According to r2SCAN+D3(BJ), InGaSb2 (space group P3m1) (at 4.5 GPa) has an atomic volume of 29.0 Å³ per atom.
According to PET-OMat-S (machine-learned potential), VNBr (space group Cmmm) (at 6 GPa) has an atomic volume of 14.4 Å³ per atom.
According to r²SCAN, Na3ScF2Br4 (space group I4/mmm) has an atomic volume of 35.0 Å³ per atom.
According to SevenNet-l3i5 (machine-learned potential), AlScY6N8 (space group C2/m) has an atomic volume of 13.7 Å³ per atom.
At the PET-OMat-S (machine-learned potential) level, wurtzite-derived zinc silicon nitride (at 5 GPa) shows an atomic volume of 10.3 Å³ per atom.
In the lab, PdCs2C2 (P-3m1) shows a volume of 29.02 Å³/atom (diffraction). At the GGA-PBE level, PdCs2C2 (space group P-3m1) shows an atomic volume of 30.4 Å³ per atom.
At the PET-OMat-S (machine-learned potential) level, In3Au (space group Pm-3n) shows an atomic volume of 24.6 Å³ per atom.
According to GGA-PBE, Na3HF2 (space group C2/m) (+0.8% uniaxial strain along [100]) has an atomic volume of 13.3 Å³ per atom.